At the r²SCAN+rVV10 level, the (130) surface of RbBiO2 [C2/c] shows a surface energy of 0.40 J/m2.
According to r2SCAN meta-GGA, triclinic Zr₈Nb₇MoC₁₆ [#2] has a density of 7.21 g/cm³, an energy above competing phases of 16 meV/atom, a cohesive energy of 7.61 eV/atom and a states at Fermi level of 0.34 per eV per atom.
At the r2SCAN meta-GGA level, the (2-1-13) surface of LuMg2SbO6 [R3] shows a surface energy of 1.74 J/m2.
According to r²SCAN+rVV10, monoclinic MgSbO₂Cl [#11] has a density-of-states mass of the electrons of 1.48 mₑ, a density-of-states mass of the holes of 2.38 mₑ, an electrons' least distance to the next band, among the states near their edge of 0.71 eV, an electron mass in the lightest direction of 0.55 mₑ, an electron mass in the heaviest direction of 1.78 mₑ and a distance from the electrons' edge to the other spin's of 0.00 eV.
According to r²SCAN, against HSE06's band edges, interstitial Mg in La2O2(O2) [C2/m] has a defect's donor level, below the conduction-band bottom of 3.87 eV.
At the a learned potential (on structures that it relaxed and DFT didn't) level, spinel ZnFe2O4 [Fd-3m] (ion: H, by: interstitial, directions: 1) shows a migration barrier for interstitial H along the easiest path, by a learned potential of 0.435 eV.
At the r2SCAN meta-GGA level, the chalcopyrite silver aluminium diselenide (211) surface shows a surface energy of 0.52 J/m2.
According to r2SCAN meta-GGA, the tetragonal Sc₄AsS₃ (100) surface [#139] (remark: on (100), next to Sc) has a barrier to splitting adsorbed H2 in r2SCAN of 1.37 eV, a barrier to splitting gaseous H2 in r2SCAN of 1.2 eV and a transition-state energy for splitting H2 in r2SCAN of 1.20 eV.
According to r²SCAN+rVV10, tetragonal Y₅P₄S [#139] has a bulk modulus of 94 GPa.
According to HSE06 hybrid DFT, orthorhombic K₃Sb₂Cl₉ [#62] has a calculated band gap of 3.59 eV.
At the r2SCAN meta-GGA level, wakefieldite (yttrium vanadate) shows an electronic permittivity of 3.96, a lowest optical vibration at Γ of 92 cm⁻¹ and a highest vibration at Γ, with the longitudinal shift of 967 cm⁻¹.
At the r2SCAN meta-GGA level, orthorhombic ErMoN₂ [#62] shows a formation energy of -1.38 eV/atom.
At the r2SCAN meta-GGA level, tetragonal AgInSiS₄ [#82] shows a calculated band gap of 2.23 eV.
At the a learned potential, harmonic, on a structure that the potential relaxed and DFT didn't level, cubic Sc₃Al₅O₁₂ [#230] (element: Sc) shows a lowest optical phonon at Γ (negative if imaginary) by a learned potential of 142 cm⁻¹, a highest phonon at Γ without the LO shift by a learned potential of 941 cm⁻¹, a lowest phonon among the waves that double the cell (negative if imaginary) by a learned potential of 138 cm⁻¹, a most imaginary phonon (negative, or 0 if there is none) by a learned potential of 0 cm⁻¹, a top of the phonon spectrum by a learned potential of 941 cm⁻¹ and a mean phonon frequency by a learned potential of 461 cm⁻¹.
According to HSE06 hybrid DFT, monoclinic BaIn₂O₄ [#14] has a calculated band gap of 2.71 eV. In experiments on it, the band gap is 2.8 eV (monoclinic, powder, diffuse reflectance).
At the HSEsol level, rhombohedral CdAlSbTe [#160] shows a calculated band gap of 1.81 eV.